{"formula": "monoclinic Zr6Al2CO", "sg": "C2/m", "case": "+2.4% biaxial strain in the (001) plane, other dimensions held", "xc": "GGA-PBEsol", "mean nearest-neighbour distance [Å]": 2.421, "distance from carbon to the closest atom in its first coordination shell [Å]": 2.284, "d_max from C to its first coordination shell [Å]": 2.309}
{"formula": "rhombohedral lanthanum iron aluminum oxide La2FeAlO6", "sg": "R-3", "case": "+1% biaxial strain in the (0001) plane, other dimensions held", "xc": "GGA-PBEsol", "mean nearest-neighbour distance [Å]": 2.020, "distance from lanthanum to the closest atom in its first coordination shell [Å]": 2.469, "d_max from La to its first coordination shell [Å]": 2.469}
{"formula": "cubic indium fluoride InF3", "sg": "Fm-3m", "case": "on the lattice of BiF3", "xc": "r²SCAN", "mean nearest-neighbour distance [Å]": 2.472, "mean In-site bond distance (CN = 8) [Å]": 2.472}
{"formula": "rhombohedral Ta3Al2C3Si2", "sg": "R3m", "case": "+1.5% biaxial strain in the (10-10) plane, other dimensions held", "xc": "GGA-PBEsol", "mean nearest-neighbour distance [Å]": 2.242, "distance from carbon to the closest atom in its first coordination shell [Å]": 2.054, "d_max from C to its first coordination shell [Å]": 2.275}
{"formula": "tetragonal Fe-Co-Pt-Ni compound Fe5Co6Pt2Ni", "sg": "P4mm", "case": "+3% uniaxial strain along [110], other dimensions held", "xc": "GGA-PBEsol", "mean nearest-neighbour distance [Å]": 2.421, "distance from cobalt to the closest atom in its first coordination shell [Å]": 2.372, "d_max from Co to its first coordination shell [Å]": 2.846}
{"formula": "Ge2MnS4", "case": "ultrathin sheet", "xc": "rev-vdW-DF2", "mean nearest-neighbour distance [Å]": 2.387, "vertical distance between the top and bottom atoms [Å]": 10.51, "a [Å]": 3.452, "mean S-site bond distance (CN = 3) [Å]": 2.386}
{"formula": "orthorhombic CrAlO2Cl2", "sg": "Pmm2", "case": "+3% uniaxial strain along [010], other dimensions held", "xc": "rev-vdW-DF2", "mean nearest-neighbour distance [Å]": 2.087, "distance from chlorine to the closest atom in its first coordination shell [Å]": 2.317, "d_max from Cl to its first coordination shell [Å]": 2.318}
{"formula": "cubic WO3", "xc": "GGA-PBE", "mean nearest-neighbour distance [Å]": 1.913, "a [Å]": 3.826, "mean W-site bond distance (CN = 6) [Å]": 1.913, "expt.": "a = 3.772 Å (powder)"}
{"formula": "cubic SiGa", "sg": "F-43m", "xc": "r²SCAN", "remark": "doubtful", "mean nearest-neighbour distance [Å]": 2.424, "minimum distance from Ga to any other atom [Å]": 2.424}
{"formula": "hexagonal scandium nitride ScN", "sg": "P6_3mc", "case": "on the lattice of InN", "xc": "GGA-PBE", "mean nearest-neighbour distance [Å]": 2.175, "mean Sc-site bond distance (CN = 4) [Å]": 2.188}
{"formula": "tetragonal lead tin hafnium oxide Pb2SnHf3O9", "sg": "P4/mmm", "case": "on the lattice of Pb2SnTi3O9", "xc": "GGA-PBEsol", "mean nearest-neighbour distance [Å]": 2.117, "mean Hf-site bond distance (CN = 6) [Å]": 1.957}
{"formula": "tetragonal platinum sulfide PtS", "sg": "P4_2/mmc", "case": "+5.4% shear strain between [110] and [001]", "xc": "r²SCAN", "mean nearest-neighbour distance [Å]": 2.317, "distance from platinum to the closest atom in its first coordination shell [Å]": 2.317, "d_max from Pt to its first coordination shell [Å]": 2.329}